Calculated properties

Within DFT (r2SCAN), Nb3GaC2 [No. 194] is found to have a density of states within about 0.4 eV of the Fermi level of 0.288 states/eV per atom.
CaMg3La2Ir4 [C222] was studied in HISS, where its calculated band gap equals 0.00 eV.
In3GaTa4O16 [No. 5] was studied in PET-OMat-S (machine-learned potential), where its volume equals 12.1 Å³ per atom.
aluminium diboride [No. 191] (+3% uniaxial strain along [11-20], other dimensions held) was studied in HSE12s, where its density of states within about 0.2 eV of the Fermi level equals 0.106 states/eV per atom, its energy relative to the unstrained cell equals 13.99 meV/atom and its uniaxial stress, positive in tension equals 17.45 GPa.
MgCdMn2Te4 [No. 160] was studied in DFT (r2SCAN) (remark: not the ground state), where its calculated band gap equals 1.17 eV.
Mg2Al [Cmcm] was studied in DFT (PBEsol), where its elastic Debye temperature equals 338.8 K.
Co4InNi [No. 187] was studied in DFT (PBEsol), where its volume equals 12.2 Å³ per atom.
Within DFT (PBEsol), Cd2Zn5S7 [No. 160] is found to have a volume of 20.8 Å³ per atom.
Within WC, Ca2CdTe3 [Immm] is found to have a volume of 30.0 Å³ per atom.
Within r2SCAN+D3(BJ), HfPtSe2Te2 [No. 156] (on the lattice of TiPtSe2Te2) is found to have a density of states within about 0.2 eV of the Fermi level of 0.135 states/eV per atom.
Within r2SCAN+D3(BJ), CAtN [R3m] (remark: doubtful) is found to have a hole mass (harmonic mean over directions) of 1.268 m_e.
columbium [No. 227] was studied in GFN1-xTB (tight binding), where its volume equals 21.0 Å³ per atom. Experiment gives Nb (Im-3m) a volume of 18.56 Å³/atom (diffraction).
L12 Fe3Pt (+4.5% uniaxial strain along [110]) was studied in MACE-MPA-0 (machine-learned potential), where its energy relative to the unstrained cell equals 4.602 meV/atom and its uniaxial stress, positive in tension equals 1.919 GPa.
Within hybrid DFT (HSE06), Mg4STe3 [No. 160] (remark: doubtful: it includes the strain energy of another functional's geometry) is found to have an energy of formation of -1.11 eV per atom.
Within DFT (PBEsol), Ba2AlPbS6 [No. 123] is found to have an energy of formation of -1.00 eV per atom.
Within hybrid DFT (HSE06), MnFe4Pt3 [Pmm2] (remark: not the ground state; doubtful: the cell isn't fully relaxed) is found to have an energy of formation of -0.41 eV per atom.
B20 chromium monosilicide (+1.5% biaxial strain in the (110) plane) was studied in PET-OMat-S (machine-learned potential), where its volume equals 12.3 Å³ per atom. Experimentally, unstrained CrSi (P213) has a volume of 12.33 Å³/atom (diffraction).
Within EAM (force field), CoPtFe6 [No. 187] (remark: not the ground state) is found to have a volume of 11.6 Å³ per atom.
ZrSn5N8 [R-3m] was studied in PET-OMat-S (machine-learned potential), where its energy of formation equals -0.09 eV per atom.
V4S6TeSe [No. 1] was studied in r2SCAN+D3(BJ), where its net moment equals 0.33 μB per atom.
Within PET-OMat-S+D3(BJ) (machine-learned potential), TaAs2 [C2/m] is found to have a volume of 17.7 Å³ per atom.
SrMoS4 [No. 141] was studied in LAK, where its energy of formation equals -1.25 eV per atom.
Mg2Hg3ZnS6 [P3m1] (on the lattice of Cd2Hg3ZnS6) was studied in DFT (PBEsol), where its mean distance to the nearest neighbour equals 2.479 Å and its mean distance from the Mg site to its 4 nearest neighbours equals 2.481 Å.
AsS2 [No. 164] was studied in DFT-LDA, where its density of states within about 0.2 eV of the Fermi level equals 0.425 states/eV per atom and its mean Fermi velocity equals 5.262 10⁵ m/s.
Ca3Al3Sn2VO14 [No. 150] was studied in hybrid DFT (HSE06), where its calculated band gap equals 3.23 eV.
Within hybrid DFT (HSE06), PbCd4S3Se2 [No. 44] is found to have a lattice constant a of 4.280 Å, a lattice constant b of 4.326 Å, a lattice constant c of 31.03 Å, a density of 5.266 g/cm³ and a mean distance to the nearest neighbour of 2.611 Å.
MoVS2Se2 [No. 187] was studied in r2SCAN+D3(BJ), where its energy of formation equals -0.92 eV per atom.
Within MACE-MPA-0 (machine-learned potential), cubic cesium trichlorostannate is found to have a bulk modulus of 22 GPa.
Within MACE-MPA-0 (machine-learned potential), YCoNi3Sn6 [No. 8] (-3% biaxial strain in the (001) plane) is found to have an energy relative to the unstrained cell of 14.48 meV/atom and a mean in-plane stress, positive in tension of -3.968 GPa.
HgTl2PbBr4 [No. 12] was studied in MVS, where its mean electron mass equals 0.35 electron masses.
Within DFT (r2SCAN), NaAlS2 [No. 160] is found to have a calculated band gap of 2.96 eV.
Within DFT (PBEsol), HfZrOsCo [F-43m] is found to have a volume of 16.3 Å³ per atom.